With r2SCAN, we obtain for Ti<sub>5</sub>NbC<sub>2</sub>N<sub>2</sub> [C2] (+2% biaxial strain in (001), no Poisson relaxation) a density of states within about 0.2 eV of the Fermi level of 0.604 states/eV per atom, an energy relative to the unstrained cell of 15.39 meV/atom and a mean in-plane stress, positive in tension of 10.28 GPa. Calculations on molybdenum mononitride (MoN) [P6<sub>3</sub>/mmc] (-0.8% isotropic strain within the (10-10) plane) with PET-OMat-S (machine-learned potential) yield an energy relative to the unstrained cell of 2.791 meV/atom and a mean in-plane stress, positive in tension of -5.661 GPa. Calculations on cubic FeBaO<sub>3</sub> with r2SCAN yield a volume of 12.2 Å³ per atom. In the lab, FeBaO3 (R3m) shows a volume of 13.08 Å³/atom (293 K, diffraction). With GFN1-xTB (tight binding), we obtain for NiSi2 [Fm-3m] (remark: without LO-TO splitting) a highest zone-center phonon of 185 cm⁻¹. Calculations on PtTiS<sub>2</sub>Se<sub>2</sub> [P2/m] (in the SnPtS<sub>2</sub>Se<sub>2</sub> lattice) with rev-vdW-DF2 (remark: doubtful) yield a density of states within about 0.2 eV of the Fermi level of 0.326 states/eV per atom. With PBE, we obtain for B1 hafnium(IV) carbide (uniaxial [001] strain of -2%) a density of states within about 0.2 eV of the Fermi level of 0.140 states/eV per atom, an energy relative to the unstrained cell of 8.331 meV/atom and a uniaxial stress, positive in tension of -10.54 GPa. Calculations on ordered Hf<sub>0.75</sub>Zr<sub>0.25</sub>O<sub>2</sub> [P-4m2] (+2% isotropic strain within the (110) plane) with PET-OMAD-S (machine-learned potential) yield a volume of 11.3 Å³ per atom. With r2SCAN, we obtain for Sn2SO5 [C2/m] (on the lattice of Pb2SO5) a mean distance to the nearest neighbour of 1.769 Å. With PBEsol, we obtain for Al<sub>2</sub>Ga<sub>2</sub>N<sub>3</sub>As [Pm] a density of states within about 0.2 eV of the Fermi level of 0.067 states/eV per atom. Calculations on FePb<sub>2</sub>Tl<sub>2</sub>O<sub>6</sub> [I4/mmm] with PET-OMat-S (machine-learned potential) (remark: doubtful: it relaxed to a cell whose proportions differ from the given one's by over 8%) yield a volume of 15.5 Å³ per atom. With SevenNet-l3i5 (machine-learned potential), we obtain for TiPtSi2 [Pmn21] a volume of 14.8 Å³ per atom. With PBEsol, we obtain for NiCuAl4 [P4/mmm] a formation energy of -0.23 eV per atom. With LDA, we obtain for ordered Cd<sub>0.875</sub>Hg<sub>0.125</sub>Se [P3m1] (remark: doubtful: it includes the strain energy of another functional's geometry) a formation energy of -0.48 eV per atom. Calculations on divanadium hydride (V<sub>2</sub>H) [I4<sub>1</sub>/amd] (-2% isotropic strain within the (001) plane) with r2SCAN yield a lattice constant a of 5.736 Å, a lattice constant c of 6.758 Å, a density of 6.147 g/cm³, a mean distance to the nearest neighbour of 1.811 Å, a shortest distance from V to its first shell of neighbours of 1.811 Å and a longest distance from V to its first shell of neighbours of 1.811 Å. Experiment gives unstrained V2H (β1, tetragonal, I41/amd) a = 6.001, c = 6.619 Å. Calculations on NaTlGeF6 [F-43m] with PBE yield a volume of 16.7 Å³ per atom. Calculations on alpha-quartz SiO2 [P3221] (-4.5% biaxial strain in the (0001) plane) with PBEsol yield a lowest optical phonon at the zone centre (negative if imaginary) of 139.3 cm⁻¹ and a mean electronic relative permittivity of 2.606. Measurements on unstrained SiO2 (α-quartz, P3121) find an electronic permittivity of 2.4. Calculations on ordered Ge<sub>0.2</sub>Si<sub>0.8</sub>C [I-4m2] (uniaxial [110] strain of +1.2%) with PBEsol (remark: doubtful) yield an electron effective mass of 0.30 electron masses. Calculations on a sheet of Si3C5 with r2SCAN (remark: doubtful) yield an ionization energy of 4.98 eV. Calculations on Pb3ZrTi2O9 [P-3m1] with SevenNet-l3i5 (machine-learned potential) yield a volume of 13.5 Å³ per atom. With PBE0, we obtain for ordered In<sub>0.5</sub>Sc<sub>0.5</sub>N [P3m1] (P3m1 ordering, 38% unlike pairs) a theoretical band gap of 2.76 eV. Calculations on α-tellurium(IV) oxide with PBEsol (remark: doubtful) yield a hole mass (harmonic mean over directions) of 1.825 m_e. Calculations on Rb4ZrSe4 [P-43m] (+2% biaxial strain in the (110) plane, other dimensions held) with PBE (remark: doubtful) yield a hole mass (harmonic mean over directions) of 5.410 m_e. With rev-vdW-DF2, we obtain for ordered Ba<sub>0.5</sub>Sr<sub>0.5</sub>TiO<sub>3</sub> [P4/mmm] (external pressure of 6 GPa) a theoretical smallest direct gap of 1.898 eV. In experiments on Ba0.5Sr0.5TiO3 (alloy, Pm-3m), the smallest direct gap is 3.96 eV (film, optical transmittance). With MACE-MPA-0 (machine-learned potential), we obtain for Zn<sub>2</sub>CdO<sub>3</sub> [Cmc2<sub>1</sub>] (-1% isotropic strain within the (001) plane) a volume of 13.6 Å³ per atom. With SCAN, we obtain for ZrSnSr<sub>2</sub>O<sub>6</sub> [Fm-3m] a hole mass (harmonic mean over directions) of 1.218 m_e. Calculations on SnPb<sub>3</sub>STe<sub>3</sub> [P4/mmm] (+1% isotropic strain within the (001) plane) with LDA yield a volume of 30.4 Å³ per atom. With AM05, we obtain for Al<sub>3</sub>As<sub>2</sub>Sb [I-4m2] (uniaxial [001] strain of -1.5%) (remark: doubtful) an electron effective mass of 0.35 electron masses. Calculations on CaH2O2 [P-3m1] with r²SCAN+rVV10 yield an elastic constant C13 of 17.83 GPa, an elastic constant C33 of 60.07 GPa, an elastic constant C44 of 15.39 GPa and a Poisson's ratio (Hill average) of 0.262. Experiment gives it a C13 of 8.4 GPa (portlandite, single crystal, Brillouin spectroscopy), a C33 of 35.4 GPa (single crystal, Brillouin scattering), a C44 of 12 GPa (portlandite, single crystal, Brillouin spectroscopy) and a Poisson's ratio of 0.23 (single crystal, Brillouin scattering). With LDA, we obtain for Ge2ZrNbO6 [Pmm2] a density of states within about 0.2 eV of the Fermi level of 0.220 states/eV per atom. With PBE0@PBE, we obtain for WMoSe4 [P-3m1] (+4.5% biaxial strain in the (0001) plane) a theoretical band gap of 1.54 eV. Measurements on Mo0.5W0.5Se2 (monolayer, P63/mmc) find an optical gap of 1.57 eV (monolayer, 300 K, photoluminescence). Calculations on cubic titanous fluoride with SCAN yield a density of states within about 0.4 eV of the Fermi level of 0.511 states/eV per atom, a spin polarisation near the Fermi level of 99.85 % and a largest spin moment on one atom of 0.930 μB. With r2SCAN, we obtain for ZrLi<sub>4</sub>CO<sub>6</sub> [C2] a formation energy of -2.35 eV per atom.